Formula  Space group  Theory  Computed band gap [eV]  measured
lithium thiogallate (LiGaS2)  Pna21  HSE06  4.25  band gap 3.93 eV (300 K, optical absorption)
Ca2PbSnTe4  P4/mmm  HSE06  0.79  -
Au2RuSn  P4/mmm  r2SCAN  0.00  -
RbK2Ag3Sb2  R-3m  HSE06  1.64  -
MoZn3  Pm-3m  r2SCAN  0.00  -
K2LiBO3  C2  HSE06  5.52  -
magnesium nitride chloride (Mg2NCl)  R-3m  HSE06  3.65  -
double perovskite Sr2YOsO6  -  HSE06  2.17  -
Hf2Ti3Ga4  Cmcm  PBEsol  0.00  -
Sr4Bi2O  I4/mmm  r²SCAN+rVV10  1.22  -
Pt7InSi2  I4/mmm  r2SCAN  0.00  -
beta-cryolite (sodium hexafluoroaluminate)  Immm  HSE06  8.32  -